DFT results

Nb$_{2}$Ta$_{2}$ZrN$_{5}$ (space group R3m, no. 160) by r2SCAN (remark: doubtful) → average DOS within approximately ±0.2 eV of the Fermi level 0.438 states/eV per atom
SnSi$_{4}$C$_{5}$ (space group I$\bar{4}$, no. 82) by SevenNet-l3i5 (machine-learned potential) → C$_{44}$ 176.3 GPa, ν$_{H}$ 0.234, hardness (Vickers, empirical estimate) 18.58 GPa, longitudinal wave speed c$_{L}$ in a polycrystal 9.170 km/s, polycrystalline transverse sound velocity 5.404 km/s, Debye temperature from elastic wave velocities 790.5 K
Sn$_{2}$Si$_{3}$Ge$_{5}$ (space group R3m, no. 160) by PBE → cell volume per atom 25.1 Å^3/atom
MoWS$_{4}$, free-standing 2D crystal, +3% equibiaxial in-plane strain by PBEsol → electron affinity 4.47 eV
Sb$_{8}$Se$_{3}$Te (space group P3m1, no. 156), -2.4% biaxial strain parallel to (0001) by r2SCAN (remark: doubtful) → average DOS within approximately ±0.4 eV of the Fermi level 0.389 states/eV per atom
delafossite ScCuO$_{2}$ (space group R$\bar{3}$m, no. 166) by r2SCAN → calculated bandgap 2.54 eV; vs lab value: optical gap = 3.88 eV (3-layer polytype, powder, UV-vis absorption spectra)
In$_{2}$YN$_{3}$ (space group P$\bar{3}$m1, no. 164) by rSCAN → cell volume per atom 13.3 Å^3/atom
Nb$_{6}$AsP$_{5}$ (space group C2, no. 5), +3% strain along the [100] axis, no transverse cell relaxation by PBE → average nearest-neighbor distance ⟨d$_{NN}$⟩ 2.545 Å, shortest As–X distance (X in the first shell) 2.607 Å, distance from As to its farthest first-shell neighbor 2.637 Å
SiSn (space group Fm-3m) by PBEsol (remark: doubtful: it includes the strain energy of another functional's geometry) → formation energy per atom 0.28 eV atom⁻¹
TiSi$_{2}$ (space group Immm, no. 71) by PBEsol (remark: without LO-TO splitting) → highest phonon wavenumber at q = 0 (without LO–TO splitting) 315 cm-1
BeSeO4 (space group I-4) by MACE-MPA-0 (machine-learned potential) (remark: without LO-TO splitting) → highest phonon wavenumber at q = 0 (without LO–TO splitting) 845 cm-1
AlGa$_{3}$N$_{3}$P (space group Cm, no. 8), uniaxial strain ε = -3% along [001] by PBEsol → distance from Al to its farthest first-shell neighbor 1.936 Å, avg. transverse strain ε$_{T}$ 0.704 %
Sn3Ge5 (space group P-43m), on the lattice of Sn3Si5 by PBEsol → DOS at the Fermi level 0.034 states/eV per atom
In$_{3}$CaNaP$_{4}$ (space group P$\bar{4}$3m, no. 215) by MACE-MPA-0+D3(BJ) (machine-learned potential) → longitudinal wave speed c$_{L}$ in a polycrystal 4.474 km/s, polycrystalline transverse sound velocity 2.039 km/s, Debye temperature from elastic wave velocities 230.5 K
LaZnSbS (space group P4/nmm), -4.5% biaxial strain in the (100) plane, other dimensions held by r2SCAN → average nearest-neighbor distance ⟨d$_{NN}$⟩ 2.730 Å, shortest S–X distance (X in the first shell) 2.766 Å, distance from S to its farthest first-shell neighbor 2.770 Å
GeSc$_{2}$Te$_{4}$ (space group Cmme, no. 67) by B3LYP → calculated bandgap 1.08 eV